Li2O [Pnma] by HISS → computed E_gap 8.61 eV [experiment: Li2O (Fm-3m): band gap 8.0 eV]
Zn2Si [P-3m1, No. 164], using the Zn2Ga cell parameters by DFT-HSE06 (remark: doubtful: the k-mesh, or the interpolation on it, may be too coarse) → average DOS within approximately ±0.2 eV of the Fermi level 0.299 states/eV per atom, average v_F 11.71 10⁵ m/s
YNiC2 [Amm2, No. 38] by DFT-PBEsol → bulk modulus B_0 170 GPa
NbRu5Al4 [P4/mmm, No. 123] by DFT-PBEsol → lowest zone-center optical phonon frequency (negative if imaginary) 75.91 cm-1, phonon-limited in-plane resistivity ρ_ab at 300 K 10.36 μΩ-cm, phonon resistivity ρ_ph parallel to c at T = 300 K 27.51 μΩ-cm, electron-phonon mass enhancement parameter λ 0.380, electron mean free path λ (300 K) 9.687 nm
VPb2I6 [C2/m, No. 12], using the VSn2I6 cell parameters by DFT (LDA) → maximum spin magnetic moment on a single atom 3.141 μB
TaCoSi [F-43m, No. 216] by M06-SX → computed E_gap 1.97 eV
ordered Zr0.5Ti0.5Te2 [P2/m, No. 10], biaxial ε_∥ = -1.2%, (100) plane by rVV10 → computed E_gap 0.00 eV
MgZn2O3 [P3m1], at 10 GPa by DFT-PBEsol → lowest zone-center optical phonon frequency (negative if imaginary) 69.20 cm-1, directionally averaged lattice thermal conductivity κ_L at 300 K 30.95 W/m-K, lattice thermal conductivity perpendicular to the c axis at 300 K 33.71 W/m-K, lattice thermal conductivity κ_L along c at 300 K 25.43 W/m-K, κ_l,avg (300 K, no isotope scattering) 33.32 W/m-K
Hf2InC [R-3m] by DFT-r2SCAN (remark: without LO-TO splitting) → highest phonon wavenumber at q = 0 (without LO–TO splitting) 598 cm-1
Sr2AuO2Br [R-3m, No. 166] by DFT-r2SCAN → formation energy -2.25 eV per atom
CoNiAgCu [Pmm2] by MS-B86bl → computed E_gap 0.00 eV
MnO [Cmc21], -3% biaxial strain in the (001) plane by DFT-PBEsol (remark: doubtful: it relaxed to a cell whose proportions differ from the given one's by over 8%) → highest Γ-point phonon frequency of the simulation cell 527.9 cm-1, maximum spin magnetic moment on a single atom 3.632 μB, elastic strain energy 6.110 meV per atom, average in-plane stress (σ_xx + σ_yy)/2 (tensile > 0) -2.681 GPa [experiment: unstrained MnO (Fm-3m): ordered moment 5 μB (for Mn, neutron diffraction)]
In3GaAl2As6 [P3m1, No. 156] by DFT-r2SCAN → electron effective mass m* 0.06 mₑ
AuPbBi [P3m1, No. 156] by DFT-r2SCAN (remark: doubtful: it relaxed to a cell whose proportions differ from the given one's by over 8%; without LO-TO splitting) → highest phonon wavenumber at q = 0 (without LO–TO splitting) 118 cm-1
KLaSe2 [P6_3/mmc, No. 194] by DFT-r2SCAN → low-frequency dielectric constant 11.8
Si3N2O3 [Cmcm] by DFT-r2SCAN (remark: doubtful: it relaxed to a cell whose proportions differ from the given one's by over 8%) → hole effective mass m_h* harmonically averaged over directions 1.015 mₑ, shear modulus (VRH average) 130.3 GPa, E_Hill 327.4 GPa, ν_VRH 0.257, polycrystalline longitudinal elastic wave velocity v_l 10.42 km s⁻¹
B19 MoPt, biaxial ε_∥ = -2.4%, (010) plane by SevenNet-l3i5 (machine-learned potential) → V/N 15.2 Å^3/atom
ordered SnS0.75Se0.75Te0.5 [P3m1, No. 156] by rVV10 → average DOS within approximately ±0.4 eV of the Fermi level 0.305 states/eV per atom, shear modulus (VRH average) 13.26 GPa, E_Hill 35.24 GPa, second-order elastic constant C11 73.59 GPa, second-order elastic constant C12 40.21 GPa, second-order elastic constant C13 21.49 GPa
Cd2PbS2Te [P3m1] by DFT-r2SCAN → V/N 31.9 Å^3/atom
body-centered cubic V, R-3m starting geometry by SCAN → average DOS within approximately ±0.2 eV of the Fermi level 1.730 states/eV per atom, average v_F 4.094 10⁵ m/s, energy relative to the body-centred cubic (bcc) structure 2.29 meV per atom
AuAg3In2 [Amm2] by DFT-PBEsol → room-temperature resistivity 7.2 μΩ-cm
ZrPt [Pmma, No. 51] by DFT-PBEsol → average DOS within approximately ±0.2 eV of the Fermi level 0.766 states/eV per atom, average v_F 4.375 10⁵ m/s
ordered InAs0.5P0.25Sb0.25 [I-4, No. 82] by sX-LDA → computed E_gap 0.28 eV
Ta2Ge [I4/mmm, No. 139] by DFT (LDA) → average DOS within approximately ±0.2 eV of the Fermi level 0.502 states/eV per atom, average v_F 5.269 10⁵ m/s